Crystal; Symmetry; System; Method; Remark; Cell volume per atom [Å3/atom]; lab value
Ca2Ru2N3F3; Fmm2; -; PBE; -; 18.0; -
zinc-blende cadmium(II) oxide; -; (110)-plane biaxial strain: +2%; PBEsol; -; 16.5; unstrained CdO (Fm-3m): volume = 12.95 Å³/atom (diffraction)
cubic barium disilicide; -; -; PBE; -; 25.7; BaSi2 (P-3m1): volume = 25.20 Å³/atom (diffraction)
Pb2ZrHfSe6; Cm; -; rSCAN; -; 32.0; -
Ti3VO8; Cm; (001)-plane biaxial strain: -2%; MACE-MPA-0+D3(BJ) (machine-learned potential); -; 11.8; -
cubic PbTiO3; Pm-3m; started as Pmmm; PBE; -; 12.5; PbTiO3 (P4mm): volume = 12.66 Å³/atom (90 K, diffraction)
cubic niobium monocarbide; -; -; PBEsol; -; 11.0; volume = 11.16 Å³/atom (diffraction)
beta-K2CO3; C2/c; -; PBEsol+D3(BJ); -; 14.6; K2CO3 (P21/c): volume = 15.66 Å³/atom (diffraction)
In3Ga2P5; R3m; -; PBEsol; -; 23.2; -
Cs2Tl2Br3Cl3; Fmm2; under uniaxial strain of +1.6% in the [010] direction; PBEsol; -; 36.3; -
magnesium metasilicate ilmenite; -; -; PBE+D3(BJ); -; 8.8; volume = 8.75 Å³/atom (diffraction)
Ge4SSe3; P4/mmm; -; SevenNet-l3i5 (machine-learned potential); -; 22.3; -
dicobalt phosphide; Fm-3m; -; PET-OMat-S (machine-learned potential); -; 11.4; Co2P (Pnma): volume = 10.92 Å³/atom (diffraction)
Pr2NiTiO6; Fm-3m; -; PET-OMat-S (machine-learned potential); -; 12.0; -
Ta2O5; Cmmm; +0.8% uniaxial strain along [010]; PW91; -; 14.1; unstrained Ta2O5 (Pmmm): volume = 12.73 Å³/atom (diffraction)
Sr3HfTi2O9; P-3m1; -1.5% biaxial strain in the (0001) plane; MACE-MPA-0 (machine-learned potential); -; 12.6; -
Cu2CdSn; P-6m2; (11-20)-plane biaxial strain: +1.2%; PBEsol; -; 18.0; -
Li6NbAsO8; P2; -; PET-MAD-S 1.6+D3(BJ) (machine-learned potential); -; 8.6; -
Sc5AlN6; P-3m1; -; PBEsol; -; 10.7; -
rock-salt YAs; Fm-3m; at 4.5 GPa; PET-OMAD-S (machine-learned potential); -; 22.5; YAs (Fm-3m) at ambient pressure: volume = 24.21 Å³/atom (diffraction)
h-boron nitride; -; under uniaxial strain of -2.4% in the [0001] direction; LDA; -; 8.5; unstrained BN (P63/mmc): volume = 9.04 Å³/atom (diffraction)
GaAl2As2Bi; P3m1; -; r2SCAN; -; 25.8; -
distrontium cuprate; Immm; -; PET-OMat-S (machine-learned potential); -; 14.9; volume = 14.54 Å³/atom (diffraction)
A15 Ti3Sb; -; under uniaxial strain of -1.6% in the [001] direction; PBE; -; 17.6; unstrained Ti3Sb (Pm-3n): volume = 17.76 Å³/atom (diffraction)
TaTiC2; P4/mmm; at 5 GPa; PBEsol; -; 10.3; -
W3MoS6Se2; Imm2; (010)-plane biaxial strain: +1%; PBE+D3(BJ); -; 18.3; -
Na6SbBi; P-6m2; -; PBE; -; 30.6; -
MnSiCO; Cm; (001)-plane biaxial strain: -1.5%; PBE; -; 11.0; -
MgCr4Se8; R3m; -; PBE; -; 21.4; -
chalcopyrite CuTlSe2; -; (110)-plane biaxial strain: -2.25%; PBEsol; -; 24.6; unstrained CuTlSe2 (I-42d): volume = 24.81 Å³/atom (diffraction)
Nd2CoO4; Fmmm; -; MACE-MPA-0 (machine-learned potential); not the ground state; 13.2; -
PtAgCu2; R3m; -; PBEsol; -; 13.7; -